With DFT (PBEsol), we obtain for rhombohedral Zn4PbS5 (R3m, #160) a volume of 21.5 Å^3/atom.
Calculations on orthorhombic HfO2 (hafnium dioxide) (Pbca, #61) with DFT (PBE) yield a volume of 13.2 Å^3/atom. Measurements on it find a volume of 11.04 Å³/atom (diffraction).
Calculations on Ag5Cu2Sn5 (P3m1) with rev-vdW-DF2 yield a volume of 20.4 Å^3/atom.
Calculations on tetragonal Cu3Sr2O4I2 (I4/mmm, #139) with PW91 yield a volume of 20.7 Å^3/atom.
Calculations on body-centered cubic tungsten with GFN1-xTB (tight binding) yield a volume of 17.1 Å^3/atom. When it is measured, the volume is 15.85 Å³/atom (298 K, diffraction).
With PET-OMat-S (machine-learned potential), we obtain for inverse perovskite InSc3N ((001)-plane biaxial strain: -0.5%) a volume of 17.8 Å^3/atom. In experiments on unstrained InSc3N (Pm-3m), the volume is 17.60 Å³/atom (diffraction).
With DFT (PBE), we obtain for orthorhombic Si2CGe (Pmn21, #31) ((001)-plane biaxial strain: -1.5%) a volume of 14.8 Å^3/atom.
Calculations on Ba2LaNi3O7 (Pmmm) with PET-OMat-S (machine-learned potential) yield a volume of 14.3 Å^3/atom.
Calculations on orthorhombic SnCd2MgO4 (Amm2, #38) with MACE-MPA-0 (machine-learned potential) yield a volume of 15.5 Å^3/atom.
Calculations on tetragonal ZnCoCs6Cl10 (I-42m, #121) with DFT (PBEsol) yield a volume of 33.1 Å^3/atom.
With PBE+D3(BJ), we obtain for monoclinic ordered GaSe0.875S0.125 (Cm, #8) a volume of 24.2 Å^3/atom.
Calculations on InGaAl2N4 (P-6m2) (at 8 GPa) with r²SCAN+D3(BJ)-ATM+SOC yield a volume of 11.0 Å^3/atom.